YSbTe4 (P-6m2), at 1.5 GPa; DFT-PBEsol; volume 31 Å³/atom
MnFeCoNi (P2/m), -0.75% biaxial strain in the (001) plane; DFT-PBE; volume 11 Å³/atom
Pt4CoFe3 (C2/m); PET-OMat-S (machine-learned potential); volume 14 Å³/atom
Zr2GeSiO8 (I-4), (100) biaxial strain, ε = +2%; PET-OMat-S+D3(BJ) (machine-learned potential); volume 10 Å³/atom
AgNaI2O6 (Pc); DFT-PBEsol; volume 17 Å³/atom
Pb2SnS2Se (Imm2); DFT-PBEsol; volume 26 Å³/atom
LaB12Pb (P4/mmm); DFT-PBEsol; volume 10 Å³/atom
Sn2AsF (Pmn21); rev-vdW-DF2; volume 25 Å³/atom
YTiFe2Co2 (Imm2); MACE-MPA-0 (machine-learned potential); volume 14 Å³/atom
Mo2Nb2S5Se3 (P3m1); GFN1-xTB (tight binding) (remark: doubtful: it relaxed to a cell whose proportions differ from the given one's by over 8%); volume 18 Å³/atom
TaBiSr2O6 (Pmm2); rev-vdW-DF2; volume 17 Å³/atom
Bi2TeSe (P3m1), -3% [1-100] uniaxial strain; GFN1-xTB (tight binding); volume 29 Å³/atom
WSnO5 (Cc), -3% [010] uniaxial strain; PET-OMat-S (machine-learned potential); volume 12 Å³/atom
AlGaInAs3 (Cm); PET-OMAD-S (machine-learned potential); volume 24 Å³/atom
PbS2O5 (P21/c); DFT-PBEsol; volume 15 Å³/atom
Cd2CaBaO4 (P4/mmm); MACE-MPA-0 (machine-learned potential); volume 17 Å³/atom
AgNi (Pm-3m); DFT-PBEsol; volume 13 Å³/atom
Zr2W3Hf3C4 (P3m1), (0001) biaxial strain, ε = +1.2%; DFT-PBEsol; volume 15 Å³/atom
Ba5P4 (Pnma), -0.8% uniaxial strain along [001]; DFT-PBEsol; volume 32 Å³/atom; vs experiment: unstrained Ba5P4 (Pnma): volume = 32.10 Å³/atom (diffraction)
PtNiPdFe (P4/mmm); MACE-MPA-0 (machine-learned potential); volume 14 Å³/atom
zinc-blende GaN; AM05; volume 12 Å³/atom; vs experiment: GaN (P63mc): volume = 11.52 Å³/atom (diffraction)
Ni6FePt (Fm-3m), (001) biaxial strain, ε = +1.5%; PET-OMat-S (machine-learned potential); volume 12 Å³/atom
MoTaTi2Si4 (Pmm2); PET-OMat-S (machine-learned potential); volume 15 Å³/atom
TaNbAsP (Pc), -1.6% biaxial strain in the (010) plane; DFT-PBE; volume 16 Å³/atom